Simulation summary

compound  space group  system  theory  remark  result  lab value
GaAl3AsSb3  P3m1  -1% (10-10) biaxial strain  LDA  doubtful: the k-mesh, or the interpolation on it, may be too coarse  average DOS within approximately ±0.2 eV of the Fermi level 0.036 states/eV per atom  -
Ce4Pt3GeIn2  Amm2  -  PET-OMat-S (machine-learned potential)  -  volume 24 Å^3/atom  -
Fe  Fm-3m  spins parallel  HSE06  -  calculated bandgap 0.0 eV  Fe (Im-3m): band gap 0 eV (a metal, no gap)
Nb5Co2  I4/mmm  -  MACE-MPA-0 (machine-learned potential)  -  elastic constant C44 38.00 GPa; isotropic Poisson ratio (VRH) 0.386; isotropic aggregate V_P 5.606 km s⁻¹; shear sound speed (polycrystalline) 2.413 km s⁻¹; elastic Debye temperature θ_D 321.9 K  -
La4GeAsSe2  P2/m  -  PBEsol  -  calculated bandgap 0.0 eV  -
TiMn4Mo  F-43m  -  AM05  -  volume 12 Å^3/atom  -
BeCdHgSe3  P3m1  -0.5% (0001) biaxial strain  PBEsol  doubtful: the gap is so narrow that the bands may be inverted  harmonic average of the effective mass of holes over crystal directions 0.096 m_e  -
MgSn2HgSe4  P2/m  -  PET-OMat-S (machine-learned potential)  -  shear modulus (VRH average) 17.17 GPa; Hill-averaged Young's modulus 46.38 GPa; isotropic Poisson ratio (VRH) 0.350; isotropic aggregate V_P 3.421 km s⁻¹; shear sound speed (polycrystalline) 1.642 km s⁻¹; elastic Debye temperature θ_D 187.1 K  -
LiLa2RuO6  P21/c  -1% uniaxial strain along [100]  HSE06  -  largest local spin magnetic moment μ_spin 2.121 μB  unstrained LiLa2RuO6 (P21/c): ordered moment 2.2 μB (for Ru, give or take 0.2, by neutron diffraction)
Sc4ZrS  C2/c  at 1 GPa  BEEF-vdW  -  volume 23 Å^3/atom  -
FeRh3Ni3  I4mm  -  PET-OMat-S (machine-learned potential)  -  formation enthalpy 0.0 eV/atom  -
Y2CoNi3Si4  P-4m2  +1.5% (100) biaxial strain  PBEsol  -  net magnetic moment μ 0.1 Bohr magnetons per atom  -
InAl2B2BiSb4  Imm2  +2.25% shear strain between [001] and [100]  MS-PBEl  -  average DOS within approximately ±0.2 eV of the Fermi level 0.075 states/eV per atom  -
Au3NbSe3Te  R3m  -  PBEsol  -  formation enthalpy -0.3 eV/atom  -
ZnAs2  I4122  -  HSEsol  -  calculated bandgap 1.0 eV  ZnAs2 (P21/c): band gap 1.05 eV (a direct gap, at an unstated temperature, from exciton absorption spectra)
CoNiC2  Pm  -  PBEsol  -  calculated density 7.596 g/cm^3; mean nearest-neighbor separation 1.708 Å; cell parameter a 3.606 Å; cell length b 2.521 Å; lattice parameter c 3.733 Å; cell angle beta (conventional cell) 114.2 degrees  -
SnPb2Si13  P-42m  -  HSE06  doubtful: it includes the strain energy of another functional's geometry  formation enthalpy 0.2 eV/atom  -
Pb2SSe  -  nanosheet  PBEsol  doubtful  E_vac − E_VBM 4.3 eV  -
MgCdSe2  P-6m2  -  PET-MAD-S 1.6 (machine-learned potential)  -  shear modulus (VRH average) 14.98 GPa; Hill-averaged Young's modulus 41.03 GPa; elastic constant C11 75.17 GPa; elastic constant C12 60.54 GPa; elastic constant C13 33.12 GPa; elastic constant C33 73.71 GPa  -
HfSe2  Pca21  -  DD-RSH-CAM  -  calculated lowest direct band-gap energy E_dir 1.698 eV  HfSe2 (1T, P-3m1): smallest direct gap 2.02 eV (reflectivity)
Ru2CoAl3  P4/mmm  -  HSE06  -  average DOS within approximately ±0.2 eV of the Fermi level 0.293 states/eV per atom  -
Ca2CdZnSe4  Pmm2  -  r2SCAN50  -  calculated bandgap 4.9 eV  -
Ag2CdSiSe2Te2  Pc  -  PET-OMat-S (machine-learned potential)  -  shear modulus (VRH average) 14.69 GPa; Hill-averaged Young's modulus 39.42 GPa; frequency of the highest optical mode at Γ in the computed cell 375.9 cm-1; total energy with respect to the Fmm2-ordered phase -5.334 meV/atom; isotropic Poisson ratio (VRH) 0.342; isotropic aggregate V_P 3.349 km s⁻¹  -
C4H6N2S3  P21/c  -  LDA  -  calculated bandgap 2.6 eV  -